We ran PBE0 on Ge5SSeTe3 (Cm, No. 8) and found that its V/N is 26 Å³/atom.
When dicobalt silicide (Fm-3m, No. 225) is calculated with HSE06 (remark: doubtful), the V/N is 12 Å³/atom. As measured, Co2Si (Pnma) has a volume of 10.89 Å³/atom (diffraction).
We ran GGA-PBEsol on the Cr-Ir-Au compound Cr2IrAu5 (I4/mmm, No. 139) and found that its V/N is 16 Å³/atom.
We ran r²SCAN on YRh2NiB (P4/mmm) (+2% uniaxial strain along [100]) and found that its V/N is 14 Å³/atom.
When Sc3Bi2 (R-3m) is calculated with LDA, the V/N is 25 Å³/atom.
We ran HSE06 on the V-Pd-Pt compound VPd2Pt (P4/mmm, No. 123) and found that its V/N is 15 Å³/atom.
When fluorite-type PtIn2 is calculated with HSE06, the V/N is 22 Å³/atom. Measurements on PtIn2 (Fm-3m) find a volume of 21.37 Å³/atom (diffraction).
We ran HSE06 on calcium peroxide (Cmcm, No. 63) and found that its V/N is 14 Å³/atom.
When AgNiGaAl (P4mm) is calculated with SevenNet-l3i5 (machine-learned potential), the V/N is 15 Å³/atom.
When rock-salt TaC (Fm-3m) (+1.5% uniaxial strain along [111]) is calculated with PET-MAD-S 1.6 (machine-learned potential), the V/N is 11 Å³/atom. As measured, unstrained TaC (Fm-3m) has a volume of 11.04 Å³/atom (diffraction).
We ran LDA on Pd2AuIn (P4/mmm) and found that its V/N is 16 Å³/atom.
We ran r2SCAN+D3(BJ)-ATM on BaAlInSe2Te2 (Ama2) and found that its V/N is 34 Å³/atom.